Calculated properties

MgLi2SiSe4 (I-42m) by HSE06+BSE => binding energy of the lowest direct exciton 0.517 eV, reflectance at 589 nm 17.31 %, refractive index at 589 nm 2.425
ZrNbGaC (P-6m2) by DFT (PBEsol) => density of states within about 0.2 eV of the Fermi level 0.340 states/eV per atom, shear modulus (Hill average) 98.37 GPa, Young's modulus (Hill average) 246.5 GPa, elastic constant C11 289.6 GPa, elastic constant C12 105.2 GPa, elastic constant C13 111.7 GPa
Mo2AuSe4 (Fd-3m) by DFT (r2SCAN) (remark: not the ground state) => net moment 0.71 μB/atom
ordered ReS1.25Se0.5Te0.25 (P3m1) by r2SCAN+D3(BJ) => volume 19.3 Å³/atom
C15 HoAl2 by PBEsol+SOC (remark: not the ground state) => net moment 1.18 μB/atom; vs measured: saturation moment per atom = 3.06 μB (single crystal, 4.2 K, magnetization)
RhBiSe (P2_13), (111) biaxial strain, ε = +3% by sX-LDA => calculated smallest direct gap 0.727 eV
C22H12S4 (P-1) by PBEsol+D3(BJ) => calculated band gap 1.50 eV
Ga2STe2 (Imm2) by DFT (PBEsol) => hole mass (harmonic mean over directions) 0.303 m_e, shear modulus (Hill average) 18.21 GPa, Young's modulus (Hill average) 44.54 GPa, Poisson's ratio (Hill average) 0.223, longitudinal speed of sound in a polycrystal 3.171 km/s
Rb4IrO4 (C2/m) by DFT (PBEsol) => net moment 0.33 μB/atom
ruthenium tetraphosphide (C222_1) by DFT (PBEsol) => calculated smallest direct gap 1.282 eV; vs measured: RuP4 (r, CdP4 type, P21/c): band gap = 0.38 eV (powder, 300 to 500 K, thermal gap, twice the resistivity activation energy, resistivity vs temperature)
Mg3CdBeSeTe4 (Cm) by GW (G0W0@r2SCAN) => calculated band gap 2.73 eV
Nb7Cu (I4/mmm) by DFT (r2SCAN) => lattice constant a 4.598 Å, lattice constant c 13.12 Å, density 8.547 g/cm³, mean distance to the nearest neighbour 2.806 Å, shortest distance from Cu to its first shell of neighbours 2.815 Å, longest distance from Cu to its first shell of neighbours 2.815 Å
PtPd2Zn6 (C2/m) by MACE-MPA-0 (machine-learned potential) (remark: without LO-TO splitting) => top optical phonon 179 cm-1
C4H6N2Te2Ge (Pmmn) by rVV10 (remark: without LO-TO splitting) => top optical phonon 3074 cm-1
TaMnIrRh (I-4m2) by PBEsol+DMFT => largest lasting moment of a d shell in the paramagnet 3.010 μB, largest instantaneous moment of a d shell 3.315 μB
TaMoCo5Pt (P4/mmm) by DFT (PBEsol) (remark: without LO-TO splitting) => top optical phonon 262 cm-1